Compound	Space group	System	Theory	Remark	Result	lab value
BeGeAs<sub>2</sub>	#160	at the lattice parameters of BeSnAs<sub>2</sub>	LDA	-	calculated energy gap 0.00 eV	-
Ti2Nb3Mo3	Pmm2	+2.4% biaxial strain in the (010) plane, other dimensions held	rev-vdW-DF2	-	electronic DOS in a window of about ±0.2 eV centered on the Fermi energy 1.323 states/eV per atom	-
Cu<sub>3</sub>In<sub>2</sub>AlO<sub>6</sub>	#12	+4.5% axial strain in the [001] direction	PBEsol0	-	calculated energy gap 2.58 eV	-
L10 FePd	-	-	revPBE	-	magnetization M 1.63 μ_B/atom	Fe0.5Pd0.5 (alloy, Fm-3m): saturation moment per atom 1.586 μB
In<sub>2</sub>GaAlO<sub>6</sub>	#146	biaxial ε<sub>∥</sub> = +2%, (0001) plane	PBEsol	-	strain perpendicular to the (0001) plane -1.564 %	-
AgMn<sub>4</sub>O<sub>8</sub>	#166	-	PBEsol	-	magnetization M 0.85 μ_B/atom	-
NbMo<sub>2</sub>WSe<sub>8</sub>	#25	biaxial ε<sub>∥</sub> = -0.75%, (010) plane	rVV10	-	electronic DOS in a window of about ±0.4 eV centered on the Fermi energy 0.374 states/eV per atom; strain energy 1.458 meV atom⁻¹; avg. in-plane stress (+ = tension) -1.463 GPa	-
Ce<sub>3</sub>ZrO<sub>8</sub>	#12	-	PBEsol	-	θ<sub>D</sub> from elastic constants 495.9 K	-
Co<sub>2</sub>PdPt	#11	-	optB88-vdW	-	magnetization M 1.05 μ_B/atom	-
cuprite (Cu<sub>2</sub>O)	-	-	PBEsol	-	frequency of the lowest Γ-point optical mode (negative values denote imaginary frequencies) 64.55 cm^-1	-
CsAuAgCl3	Ama2	+1.2% biaxial strain in the (001) plane	BLYP	doubtful	hole effective mass m<sub>h</sub>* harmonically averaged over directions 3.709 m₀	-
TiSiCSn	R3m	-	SCAN	doubtful: it includes the strain energy of another functional's geometry	E<sub>f</sub> 0.25 eV/atom	-
VGe3	Pm-3n	-	PBE	-	magnetization M 0.44 μ_B/atom	-
AgZr2	I4/mmm	-	EAM (force field)	doubtful: it relaxed to a cell whose proportions differ from the given one's by over 8%	frequency of the lowest Γ-point optical mode (negative values denote imaginary frequencies) 143.0 cm^-1	-
Cd<sub>3</sub>Hg<sub>3</sub>SSe<sub>5</sub>	#156	-	PBE	-	density ρ 6.386 g/cm3; nearest-neighbor distance averaged over all atoms 2.669 Å; lattice constant a 4.373 Å; c-axis lattice parameter 21.45 Å; avg. NN distance at the Hg site (4 neighbors) 2.690 Å	-
GeS	-	free-standing 2D crystal	revPBE	-	EA 3.16 eV	-